Calculated properties

compound  symmetry  case  functional  remark  result  measured
Zr2MoAu  Fm-3m  -  GGA-PBEsol  -  average volume per atom 18.5 Å^3/atom  -
SrMg3Pd2  #191  -  PET-OMat-S (machine-learned potential)  -  average volume per atom 22.4 Å^3/atom  -
LaNiO2  #123  -0.8% biaxial strain in the (001) plane  HSE06  doubtful; without LO-TO splitting  highest optical phonon frequency at Γ 579 cm^-1  -
PbZn5S4Te2  #8  -  GGA-PBEsol  -  bulk modulus 49 GPa  -
Cu4Hg2SiGeS8  Pm  -0.5% uniaxial strain along [100]  GGA-PBEsol  -  computed minimum direct energy gap 0.304 eV  -
TaW2N3  #157  -  HSE06  -  formation enthalpy -0.20 eV per atom  -
La3YO  Pm-3m  at 1 GPa  r²SCAN  -  lowest zone-center optical phonon frequency (negative if imaginary) 87.12 cm^-1  -
CaScAu2Ga2  P-3m1  at 4 GPa  PET-OMAD-S (machine-learned potential)  -  lowest zone-center optical phonon frequency (negative if imaginary) 69.93 cm^-1  -
Sr2LaFe2RuO9  #164  -  LDA+U  -  density of electronic states g(E) within roughly 0.4 eV on either side of the Fermi level 0.522 states/eV per atom; degree of spin polarisation around E_F 26.55 %; max. atomic spin moment m_s 4.149 μ_B  -
Y2AgSi  #225  on the lattice of La2AgSi  r²SCAN  -  density of electronic states g(E) within roughly 0.2 eV on either side of the Fermi level 0.822 states/eV per atom; avg. Fermi velocity v_F 3.273 10⁵ m/s  -
Ba2Ag2S2Se  #12  +3% biaxial strain in the (001) plane  GGA-PBEsol  -  total energy per atom referenced to zero strain 14.26 meV atom⁻¹; direction-averaged in-plane stress σ_ip (positive for tension) 2.672 GPa  -
In3GaAlP5  Cm  -  r²SCAN  -  mass density 4.220 g/cm^3; average distance from each atom to its closest neighbor 2.425 Å; lattice parameter a 21.02 Å; b 4.041 Å; length of lattice vector c 5.741 Å; angle β between the conventional lattice vectors a and c 105.8 °  -
Mg4CdZnO6  #164  -0.8% uniaxial strain along [0001]  r²SCAN  -  total energy per atom referenced to zero strain 0.642 meV atom⁻¹; applied uniaxial stress (σ > 0 for tension) -2.392 GPa  -
Cs2TiF6  #225  -  GGA-PBEsol  -  average volume per atom 20.0 Å^3/atom  Cs2TiF6 (P-3m1): volume 18.59 Å³/atom (295 K, diffraction)
Ba2GaSi  #38  -  HSE06  -  density of electronic states g(E) within roughly 0.2 eV on either side of the Fermi level 0.476 states/eV per atom; avg. Fermi velocity v_F 3.958 10⁵ m/s  -
Rb2AlF6  #164  -  r²SCAN  -  formation enthalpy -3.09 eV per atom  -